With PBE+D3, we obtain for Al3As2Sb (P3m1) an average volume per atom of 25 Å^3/atom. With DFT-PBEsol, we obtain for YAgSTe (Pmm2) ((001) in-plane biaxial strain of -2%) a strain energy of 6.343 meV/atom and a mean in-plane stress σ_∥ (positive = tensile) of -1.988 GPa. With DFT-HSE06, we obtain for TiVO4 (Pmn2_1) a maximum local spin moment of 0.773 μ_B. With DFT-PBEsol, we obtain for marcasite-type RuAs2 (Pnnm) (at 4 GPa) an a-axis length of 5.399 angstrom, a length of lattice vector b of 6.131 angstrom, a c-axis lattice parameter of 2.937 angstrom, a calculated density of 8.572 g/cm³, an average nearest-neighbor distance of 2.417 angstrom and a minimum first-shell distance around Ru of 2.417 angstrom. In experiments on RuAs2 (Pnnm), a = 5.428, b = 6.183, c = 2.969 Å (diffraction, on the paper's own axes). In experiments on RuAs2 (loellingite, Pnnm) at ambient pressure, the density is 8.364 g/cm³ (298 K).